Q: What does r2SCAN give for tetragonal BeSiN<sub>2</sub> (beryllium silicon nitride) [P-4m2, No. 115] (temperature: 300)?
A: The c-axis κ<sub>lat</sub> at room temperature from first-principles Boltzmann transport (r²SCAN) is 172.84 W/(m·K).

Task: estimate the r2SCAN result for ZnBiSb [P41212] (temperature: 300).
Answer: c-axis κ<sub>lat</sub> at room temperature from first-principles Boltzmann transport (r²SCAN) 3.11 W/(m·K)

Task: estimate the r2SCAN result for tetragonal AlTaO<sub>4</sub> (aluminum tantalate) [I4<sub>1</sub>md, No. 109] (temperature: 300).
Answer: c-axis κ<sub>lat</sub> at room temperature from first-principles Boltzmann transport (r²SCAN) 10.49 W/(m·K)
Experimentally, AlTaO4 (C2/m) has a thermal conductivity of 3.9 W/(m K) (polycrystal, 94.5% dense, 298 K, laser flash with DSC heat capacity).

Task: estimate the r²SCAN+rVV10 result for monoclinic Te<sub>8</sub>S [C2, No. 5] (temperature: 300).
Answer: c-axis κ<sub>lat</sub> at room temperature from first-principles Boltzmann transport (r²SCAN) 1.47 W/(m·K)

Task: estimate the r2SCAN result for rhombohedral NaTl<sub>6</sub>In<sub>7</sub>S<sub>14</sub> [R-3, No. 148] (temperature: 300).
Answer: c-axis κ<sub>lat</sub> at room temperature from first-principles Boltzmann transport (r²SCAN) 0.69 W/(m·K)

Q: What does r2SCAN give for cubic Zn<sub>3</sub>BeS<sub>4</sub> [P-43m, No. 215] (temperature: 300)?
A: The c-axis κ<sub>lat</sub> at room temperature from first-principles Boltzmann transport (r²SCAN) is 17.96 W/(m·K).

Q: What does r2SCAN give for tetragonal AgGaSi<sub>2</sub>As<sub>4</sub> [I-4, No. 82] (temperature: 300, grain: 50)?
A: The c-axis κ<sub>lat</sub> at room temperature from first-principles Boltzmann transport (r²SCAN) is 8.68 W/(m·K) and the r2SCAN lattice thermal conductivity for 50 nm grains normalized to the bulk value at room temperature is 33 %.

Task: estimate the r²SCAN+rVV10 result for GaAs (gallium arsenide) (temperature: 300).
Answer: c-axis κ<sub>lat</sub> at room temperature from first-principles Boltzmann transport (r²SCAN) 45.92 W/(m·K) and gain in phonon thermal conductivity at room temperature on removing isotope scattering (r2SCAN with a dispersion correction) 2.2 %
As measured, it has a thermal conductivity of 46 W/(m K) (typical value).

Task: estimate the r2SCAN result for orthorhombic ZrSnO<sub>4</sub> [Cmmm, No. 65] (temperature: 300).
Answer: c-axis κ<sub>lat</sub> at room temperature from first-principles Boltzmann transport (r²SCAN) 39.34 W/(m·K)

Q: What does r2SCAN give for Tl2Ag2HgZn3As4Se12 [C2] (temperature: 300)?
A: The c-axis κ<sub>lat</sub> at room temperature from first-principles Boltzmann transport (r²SCAN) is 0.28 W/(m·K).

Q: What does r²SCAN+rVV10 give for tetragonal KNaLi<sub>2</sub>Mg<sub>2</sub>Si<sub>2</sub>S<sub>8</sub> [P-4, No. 81] (temperature: 300)?
A: The c-axis κ<sub>lat</sub> at room temperature from first-principles Boltzmann transport (r²SCAN) is 0.81 W/(m·K).

Q: What does r2SCAN give for tetragonal Be<sub>2</sub>SnSiP<sub>4</sub> [P-4m2, No. 115] (temperature: 300, grain: 20)?
A: The c-axis κ<sub>lat</sub> at room temperature from first-principles Boltzmann transport (r²SCAN) is 23.61 W/(m·K).

Task: estimate the r²SCAN+rVV10 result for orthorhombic Cs<sub>2</sub>NaInSb<sub>2</sub> [Ibam, No. 72] (temperature: 300).
Answer: c-axis κ<sub>lat</sub> at room temperature from first-principles Boltzmann transport (r²SCAN) 1.71 W/(m·K)

Task: estimate the r2SCAN result for trigonal Mg<sub>2</sub>ZnSbAs [P3m1, No. 156] (temperature: 300).
Answer: c-axis κ<sub>lat</sub> at room temperature from first-principles Boltzmann transport (r²SCAN) 1.11 W/(m·K)

Q: What does r²SCAN+rVV10 give for rhombohedral BiSbTe<sub>3</sub> [R3m, No. 160] (temperature: 300)?
A: The c-axis κ<sub>lat</sub> at room temperature from first-principles Boltzmann transport (r²SCAN) is 0.66 W/(m·K).
In experiments on BiSbTe3 (R-3m), the thermal conductivity is 1 W/(m K) (lattice part, p-type).

Task: estimate the r2SCAN result for hexagonal ZnIn<sub>2</sub>Ga<sub>2</sub>O<sub>7</sub> [P6<sub>3</sub>mc, No. 186] (temperature: 300).
Answer: c-axis κ<sub>lat</sub> at room temperature from first-principles Boltzmann transport (r²SCAN) 12.73 W/(m·K)

Q: What does r2SCAN give for rhombohedral Cu<sub>3</sub>Zn<sub>2</sub>AsO<sub>6</sub> [R-3c, No. 167] (temperature: 300)?
A: The c-axis κ<sub>lat</sub> at room temperature from first-principles Boltzmann transport (r²SCAN) is 7.45 W/(m·K) and the lattice thermal conductivity enhancement on isotopic purification at room temperature (r2SCAN) is 1.2 %.

Task: estimate the r2SCAN result for rhombohedral Co<sub>2</sub>Sn<sub>3</sub>Te<sub>3</sub> [R-3, No. 148] (temperature: 300).
Answer: c-axis κ<sub>lat</sub> at room temperature from first-principles Boltzmann transport (r²SCAN) 5.31 W/(m·K)
As measured, CoSn1.5Te1.5 (alloy, ternary skutterudite, rhombohedral, R-3) has a thermal conductivity of 0.6 W/(m K) (300 K).

Q: What does r²SCAN+rVV10 give for hexagonal BSeCl [P6<sub>3</sub>mc, No. 186] (temperature: 300, grain: 20)?
A: The c-axis κ<sub>lat</sub> at room temperature from first-principles Boltzmann transport (r²SCAN) is 1.61 W/(m·K).

Q: What does r2SCAN give for HfSnO4 [Cmmm] (temperature: 300)?
A: The c-axis κ<sub>lat</sub> at room temperature from first-principles Boltzmann transport (r²SCAN) is 46.48 W/(m·K).

Task: estimate the r²SCAN+rVV10 result for tetragonal Mg<sub>4</sub>BeSe<sub>5</sub> [I-4, No. 82] (temperature: 300).
Answer: c-axis κ<sub>lat</sub> at room temperature from first-principles Boltzmann transport (r²SCAN) 15.07 W/(m·K) and gain in phonon thermal conductivity at room temperature on removing isotope scattering (r2SCAN with a dispersion correction) 7.2 %

Q: What does r2SCAN give for CuGaSe2 [P-4m2] (temperature: 300)?
A: The c-axis κ<sub>lat</sub> at room temperature from first-principles Boltzmann transport (r²SCAN) is 7.81 W/(m·K).

Q: What does r2SCAN give for Rb4Zn7Pb6Sb10 [R3c] (temperature: 300)?
A: The c-axis κ<sub>lat</sub> at room temperature from first-principles Boltzmann transport (r²SCAN) is 0.57 W/(m·K).

Q: What does r2SCAN give for Hf2IrCuSn2 [P-4m2] (temperature: 300)?
A: The c-axis κ<sub>lat</sub> at room temperature from first-principles Boltzmann transport (r²SCAN) is 9.54 W/(m·K).

Q: What does r²SCAN+rVV10 give for tetragonal Sn<sub>3</sub>Ge<sub>4</sub>Si [I-42m, No. 121] (temperature: 300)?
A: The c-axis κ<sub>lat</sub> at room temperature from first-principles Boltzmann transport (r²SCAN) is 21.98 W/(m·K).

Q: What does r²SCAN+rVV10 give for AuBeCuSiTe4 [I-4, no. 82] (temperature: 300)?
A: The c-axis κ<sub>lat</sub> at room temperature from first-principles Boltzmann transport (r²SCAN) is 1.43 W/(m·K).

Q: What does r²SCAN+rVV10 give for tetragonal Ba<sub>4</sub>PtP<sub>2</sub> [I-42d, No. 122] (temperature: 300)?
A: The c-axis κ<sub>lat</sub> at room temperature from first-principles Boltzmann transport (r²SCAN) is 1.25 W/(m·K).

Task: estimate the r2SCAN result for GaS [P2/m] (temperature: 300).
Answer: c-axis κ<sub>lat</sub> at room temperature from first-principles Boltzmann transport (r²SCAN) 5.49 W/(m·K)
When GaS (P63/mmc) is measured, the thermal conductivity is 10 W/(m K) (single crystal, in the basal plane, 295 K, steady-state heat flow).

Task: estimate the r2SCAN result for Na3AlNb2O6 [R-3m] (temperature: 300).
Answer: c-axis κ<sub>lat</sub> at room temperature from first-principles Boltzmann transport (r²SCAN) 4.44 W/(m·K)

Task: estimate the r²SCAN+rVV10 result for monoclinic Cs<sub>5</sub>SnAs<sub>2</sub>P [P2<sub>1</sub>/c, No. 14] (temperature: 300).
Answer: c-axis κ<sub>lat</sub> at room temperature from first-principles Boltzmann transport (r²SCAN) 0.22 W/(m·K)

Task: estimate the r2SCAN result for orthorhombic CsRbPbSnBi<sub>2</sub> [P2<sub>1</sub>2<sub>1</sub>2<sub>1</sub>, No. 19] (temperature: 300).
Answer: c-axis κ<sub>lat</sub> at room temperature from first-principles Boltzmann transport (r²SCAN) 0.12 W/(m·K)

Task: estimate the r2SCAN result for CaLa2Th(BO3)4 [P-1] (temperature: 300).
Answer: c-axis κ<sub>lat</sub> at room temperature from first-principles Boltzmann transport (r²SCAN) 1.68 W/(m·K)